First-principles data

Calculations on HgK₂Se in Fm3̄m with rSCAN yield a calculated smallest direct gap of 2.087 eV.
Calculations on dimagnesium silicate in Fd3̄m with PBEsol+D3(BJ) yield a volume of 9.3 Å³/atom. In the lab, it shows a volume of 9.36 Å³/atom (diffraction).
With optB86b-vdW, we obtain for RbIn2BiI6 in R3 a calculated band gap of 1.90 eV.
Calculations on As₆Ga₅In in Pmm2 with r²SCAN (remark: without LO-TO splitting) yield a highest zone-center phonon of 270 cm-1.
Calculations on ordered CdS₀.₅Se₀.₅ in I4̄2d with Stillinger-Weber (force field) yield an energy relative to the P-4m2 structure of -1.72 meV/atom.
Calculations on Ge₃Si₂Sn in Cm with HSE06 yield a volume of 23.6 Å³/atom.
Calculations on FH₂RbSr in P4/mmm (same cell size and shape as RbCaH₂F) with PET-MAD-S 1.6 (machine-learned potential) (remark: without LO-TO splitting) yield a highest zone-center phonon of 1458 cm-1.
With PBEsol, we obtain for FrHPd in Cmcm an electron effective mass of 0.47 m_e.
With r²SCAN, we obtain for Cd₄MgS₄Se in R3m (under biaxial strain of +1.6% in the (112̄0) plane) a lattice constant c of 51.84 Å, a density of 4.364 g/cm³, a mean distance to the nearest neighbour of 2.542 Å, a shortest distance from Cd to its first shell of neighbours of 2.557 Å, a longest distance from Cd to its first shell of neighbours of 2.669 Å and a strain normal to the (11-20) plane of -1.533 %.
Calculations on Ag₂CsKTe₂ in P3̄m1 with DD-r2SCANH yield a calculated smallest direct gap of 1.347 eV.
Calculations on In4Al3GaO12 in P-1 with HSE06 yield a calculated smallest direct gap of 4.059 eV.
With r²SCAN, we obtain for Al₂BaBi₂O₇ in R32 (under biaxial strain of -1.5% in the (0001) plane) a volume of 17.4 Å³/atom.
With PET-OMAD-S+D3(BJ) (machine-learned potential), we obtain for Cu₄S₄Zr in I4̄2m a formation energy of -0.65 eV/atom.
With vdW-DF3-opt1, we obtain for BiK₂LaSe₄ in P2/m a formation energy of -1.34 eV/atom.
With r2SCAN+SOC, we obtain for Y4SbS3 in I4/mmm a volume of 23.5 Å³/atom.
Calculations on hafnium(IV) silicate in I4₁/amd with r²SCAN yield a lattice constant a of 6.556 Å, a lattice constant c of 5.966 Å, a density of 7.009 g/cm³, a mean distance to the nearest neighbour of 1.704 Å and a mean distance from Hf to its 8 nearest neighbours of 2.182 Å. In experiments on HfSiO4 (I41/amd), a = 6.58, c = 5.98 Å (hafnon, zircon type, X-ray diffraction) and the density is 6.97 g/cm³ (zircon type (hafnon), synthetic).
With SCAN, we obtain for ScGaAl2N4 in P-42m (-1.5% uniaxial strain along [001]) a calculated band gap of 3.51 eV.
Calculations on BaCaCd2Ag2 in P-3m1 with r²SCAN yield a density of 6.092 g/cm³, a mean distance to the nearest neighbour of 3.063 Å, a lattice constant a of 4.936 Å, a lattice constant c of 7.984 Å and a mean distance from the Cd site to its 10 nearest neighbours of 3.265 Å.
With PET-OMat-S (machine-learned potential), we obtain for Al₂Cu₃Ti in P4/mmm a bulk modulus of 125 GPa.
With PET-OMAD-S (machine-learned potential), we obtain for Hf2TaNb3C4 in C2 a bulk modulus of 208 GPa.
Calculations on Pt2Mo-type Ni₂V in Immm (+2% uniaxial strain parallel to [001]) with r²SCAN yield a volume of 11.2 Å³/atom. As measured, unstrained Ni2V (Immm) has a volume of 11.57 Å³/atom (diffraction).
With HSE06, we obtain for Al₂Nb₂Ru₅Ti in P4/mmm a volume of 14.4 Å³/atom.
Calculations on In₂Sb₂Se₃Te₃ in Pm with HISS (remark: doubtful: it includes the strain energy of another functional's geometry) yield an energy of mixing from InSbTe3 and InSbSe3 in the R3m structure of 11.66 meV/atom.
With rVV10, we obtain for HgSe in C2/m a density of states within about 0.4 eV of the Fermi level of 0.280 states/eV per atom and a highest zone-centre vibration of the computed cell of 176.7 cm⁻¹.